{"compound": "Cu2GeAs2", "space_group": "I-42d", "method": "r2SCAN", "cell parameter a [Å]": 6.700, "unit cell dimension c [Å]": 8.283, "mass per unit volume [g/cm³]": 6.245, "average nearest-neighbor distance [Å]": 2.399}
{"compound": "Sn2S3Se", "space_group": "P-1", "method": "HSE06+D3", "cell parameter a [Å]": 6.624, "lattice parameter b [Å]": 7.376, "unit cell dimension c [Å]": 7.377, "mass per unit volume [g/cm³]": 4.640, "average nearest-neighbor distance [Å]": 2.580}
{"compound": "AgAu5Sn4Sb4", "space_group": "P-1", "system": "external pressure of 4 GPa", "method": "r2SCAN", "cell parameter a [Å]": 6.709, "lattice parameter b [Å]": 6.703, "unit cell dimension c [Å]": 8.375, "mass per unit volume [g/cm³]": 10.46, "average nearest-neighbor distance [Å]": 2.717, "minimum distance from Sb to its nearest neighbors [Å]": 2.681}
{"compound": "Ca2N2S", "space_group": "C2/c", "method": "r2SCAN", "cell parameter a [Å]": 13.74, "lattice parameter b [Å]": 3.925, "unit cell dimension c [Å]": 6.746, "mass per unit volume [g/cm³]": 2.663, "average nearest-neighbor distance [Å]": 1.998, "angle β between the conventional lattice vectors a and c [deg]": 105.9}
{"compound": "murdochite-type Mg6MnO8", "experimental value": "a = 8.38 Å (ordered defect NaCl superlattice, cubic)", "method": "PBEsol", "cell parameter a [Å]": 8.365, "mass per unit volume [g/cm³]": 3.730, "average nearest-neighbor distance [Å]": 2.007, "minimum distance from O to its nearest neighbors [Å]": 1.911, "longest center-to-vertex distance in the O coordination polyhedron [Å]": 2.099}
{"compound": "PtInSi", "space_group": "P4/nmm", "method": "r2SCAN", "cell parameter a [Å]": 4.271, "unit cell dimension c [Å]": 6.143, "mass per unit volume [g/cm³]": 10.02, "average nearest-neighbor distance [Å]": 2.580, "minimum distance from Si to its nearest neighbors [Å]": 2.454, "longest center-to-vertex distance in the Si coordination polyhedron [Å]": 2.454}
{"compound": "In7GaSb8", "space_group": "P-4m2", "system": "uniaxial strain ∥ [110]: -0.8%", "method": "r2SCAN", "cell parameter a [Å]": 4.592, "unit cell dimension c [Å]": 26.09, "mass per unit volume [g/cm³]": 5.576, "average nearest-neighbor distance [Å]": 2.809, "minimum distance from Ga to its nearest neighbors [Å]": 2.715, "longest center-to-vertex distance in the Ga coordination polyhedron [Å]": 2.715}
{"compound": "HfTiGe2O8", "space_group": "Imm2", "system": "(001) in-plane biaxial strain of -0.75%", "method": "HSE06", "cell parameter a [Å]": 6.335, "lattice parameter b [Å]": 6.436, "unit cell dimension c [Å]": 6.030, "mass per unit volume [g/cm³]": 6.748, "average nearest-neighbor distance [Å]": 1.896, "minimum distance from Ge to its nearest neighbors [Å]": 1.857}
{"compound": "Fe3Ir2Ni5", "space_group": "P3m1", "method": "PBEsol", "cell parameter a [Å]": 2.575, "unit cell dimension c [Å]": 20.16, "mass per unit volume [g/cm³]": 12.13, "average nearest-neighbor distance [Å]": 2.475, "minimum distance from Ni to its nearest neighbors [Å]": 2.433, "longest center-to-vertex distance in the Ni coordination polyhedron [Å]": 2.575}
{"compound": "V2OF5", "space_group": "C2", "method": "r2SCAN", "cell parameter a [Å]": 8.707, "lattice parameter b [Å]": 5.149, "unit cell dimension c [Å]": 5.314, "mass per unit volume [g/cm³]": 3.572, "average nearest-neighbor distance [Å]": 1.867, "angle β between the conventional lattice vectors a and c [deg]": 123.8}
{"compound": "BaLuCr2O6", "space_group": "P1", "method": "PBE+U", "cell parameter a [Å]": 5.515, "lattice parameter b [Å]": 5.550, "unit cell dimension c [Å]": 7.787}
{"compound": "C10H10Cl4N2Pt", "space_group": "C2/m", "system": "external pressure of 6 GPa", "experimental value": "C10H10Cl4N2Pt (C2/m): b = 11.695 Å (single crystal, 173 K, single-crystal X-ray diffraction, on the paper's own axes)", "method": "r²SCAN+D3(BJ)", "cell parameter a [Å]": 9.275, "lattice parameter b [Å]": 11.20, "unit cell dimension c [Å]": 6.561, "mass per unit volume [g/cm³]": 3.175, "average nearest-neighbor distance [Å]": 1.314, "minimum distance from C to its nearest neighbors [Å]": 1.073}